DFT results

With DFT-PBE, we obtain for ordered Pd2Ge0.5Si0.5 (P-6m2, no. 187) (at a pressure of 3 GPa) an average volume per atom of 14.6 Å^3/atom.
Calculations on AlB2-type HfB2 (ε_biax = +1.6% in the (0001) plane) with LDA (VWN)+SOC yield a density of states within about 0.2 eV of the Fermi energy of 0.106 states/eV per atom.
Calculations on CdZn2O3 (Cm, no. 8) (+1.5% axial strain in the [100] direction) with HSE06@PBE yield a calculated smallest valence-to-conduction band gap at the same k-point of 1.755 eV.
With PBEsol+D3(BJ), we obtain for β-GaSe (biaxially strained by +2.4% in the (0001) plane, cell otherwise fixed) (remark: doubtful: the gap is so narrow that the bands may be inverted) a hole effective mass mh* harmonically averaged over directions of 0.108 m0. Measurements on unstrained GaSe (hexagonal, P63/mmc) find a hole mass of 0.8 m_e (in the basal plane).
With DFT-PBE, we obtain for AuLiGa2 (Fm-3m) a lowest optical phonon frequency at Γ (imaginary shown as negative) of 98.02 cm-1.
Calculations on fcc Ru with DFT-r2SCAN yield an average volume per atom of 13.6 Å^3/atom. When Ru (P63/mmc) is measured, the volume is 13.55 Å³/atom (diffraction).
Calculations on TaWS3Se (P3m1, no. 156) with rev-vdW-DF2 yield an average volume per atom of 19.3 Å^3/atom.
With DFT (LDA), we obtain for a sheet of VNbS4 (+2% biaxial strain in its plane) a nearest-neighbor distance averaged over all atoms of 2.366 angstrom, a thickness d from the bottommost to the topmost atom of 3.040 angstrom, a shortest V–neighbor distance in the first coordination shell of 2.344 angstrom and a largest V–ligand distance in the first coordination shell of 2.364 angstrom.
Calculations on LaYCo2O6 (P-3m1, no. 164) with DFT-PBEsol (remark: not the ground state; doubtful) yield a density of states within about 0.2 eV of the Fermi energy of 0.964 states/eV per atom and a maximum local spin moment of 1.617 μB.
With DFT-PBEsol, we obtain for a sheet of LaTe3 (+1% biaxial strain in its plane) (remark: doubtful) a density of states within about 0.2 eV of the Fermi energy of 0.267 states/eV per atom.
With HSE06@PBE, we obtain for ordered Ba0.75Sr0.25O (Pm-3m, no. 221) (+4.5% axial strain in the [001] direction) a calculated smallest valence-to-conduction band gap at the same k-point of 3.537 eV.
With PW91, we obtain for NiMgTi2O6 (R3, no. 146) a maximum local spin moment of 1.505 μB.